Calculated properties

Mo2RhNi (space group Pmmm)
functional: LDA
cell volume per atom: 13.3 Å^3/atom

Ta2GaC MAX phase (space group P63/mmc), +1.2% biaxial strain in the (0001) plane
functional: r²SCAN
cell volume per atom: 14.3 Å^3/atom

Hf2WNi (space group P4/mmm)
functional: r²SCAN
cell volume per atom: 17.1 Å^3/atom

Nb8AsP7 (space group Cmm2), biaxially strained by -0.8% in the (010) plane
functional: r²SCAN+SOC
cell volume per atom: 16.0 Å^3/atom

CsKH2I4 (space group I422)
functional: r²SCAN+SOC
cell volume per atom: 39.5 Å^3/atom

Ta4Ti3 (space group P6/mmm)
functional: GGA-PBEsol
cell volume per atom: 16.9 Å^3/atom

Ti4FeZn (space group P4/mmm)
functional: r²SCAN
cell volume per atom: 15.1 Å^3/atom

ZrN (space group P6_3/mmc)
functional: GGA-PBEsol
cell volume per atom: 11.8 Å^3/atom
lab value: ZrN (Fm-3m): volume 11.99 Å³/atom (diffraction)

LiAuH2 (space group R-3m), [0001] axis strained uniaxially by -1.5%
functional: PET-MAD-S 1.6 (machine-learned potential)
cell volume per atom: 10.6 Å^3/atom

YIn2Al (space group P4/mmm)
functional: optB88-vdW
cell volume per atom: 23.5 Å^3/atom

Cd4Hg2S3Te2Se (space group Cm)
functional: Stillinger-Weber (force field)
cell volume per atom: 28.2 Å^3/atom

InAl4BiSb4 (space group Cm)
functional: r²SCAN-L
cell volume per atom: 31.0 Å^3/atom

Ag2HgSnSTe3 (space group Cm), under 8 GPa pressure
functional: LDA
cell volume per atom: 23.5 Å^3/atom

ZrO2 (space group Pca2_1), biaxially strained by -1% in the (010) plane
functional: r²SCAN
cell volume per atom: 11.2 Å^3/atom
lab value: unstrained ZrO2 (Pca21): volume 11.28 Å³/atom (diffraction)

K2VCl3F (space group Immm)
functional: PET-OMat-S (machine-learned potential)
remark: not the ground state
cell volume per atom: 24.8 Å^3/atom

Y2Au2Ga (space group Cmmm)
functional: MACE-MPA-0 (machine-learned potential)
cell volume per atom: 22.8 Å^3/atom

AlNi2 (space group I4/mmm)
functional: HISS
cell volume per atom: 11.1 Å^3/atom

GeAs2Te4 (space group R-3m)
functional: rVV10
cell volume per atom: 29.2 Å^3/atom

Al2Se5 (space group I4/m), biaxially strained by -1% in the (001) plane
functional: r²SCAN
cell volume per atom: 24.8 Å^3/atom

Sc2InY2N5 (space group I4mm)
functional: r²SCAN
cell volume per atom: 13.0 Å^3/atom

GaAl3N4 (space group C2/m), under 12 GPa pressure
functional: PET-OMat-S (machine-learned potential)
cell volume per atom: 8.4 Å^3/atom

Au2SiSb (space group R-3m)
functional: GGA-PBEsol
cell volume per atom: 19.7 Å^3/atom

In2GaAlSb3P (space group Cm)
functional: SevenNet-l3i5 (machine-learned potential)
cell volume per atom: 30.7 Å^3/atom

CdLu2SiO6 (space group R-3)
functional: r²SCAN
cell volume per atom: 11.5 Å^3/atom

TaRuCo (space group P6_3/mmc)
functional: SG4
cell volume per atom: 13.5 Å^3/atom

LaIn2Al2 (space group I4/mmm)
functional: GGA-PBEsol
cell volume per atom: 23.7 Å^3/atom

La2ZrTaGe2 (space group Immm)
functional: HSE06
cell volume per atom: 24.6 Å^3/atom

Mo3Ta2NbC6 (space group P-3m1)
functional: r²SCAN
cell volume per atom: 10.8 Å^3/atom

CuGa2Te4 (space group P-42m)
functional: GGA-PBEsol
cell volume per atom: 28.4 Å^3/atom

Al2PSb (space group R3m)
functional: revTPSS
cell volume per atom: 24.8 Å^3/atom

Mn2Co2HfZrSi4 (space group C222)
functional: GGA-PBEsol
cell volume per atom: 13.5 Å^3/atom

orthorhombic Cu2GeSe3
functional: LDA
cell volume per atom: 20.6 Å^3/atom
lab value: Cu2GeSe3 (Cc): volume 21.48 Å³/atom (293 K, diffraction)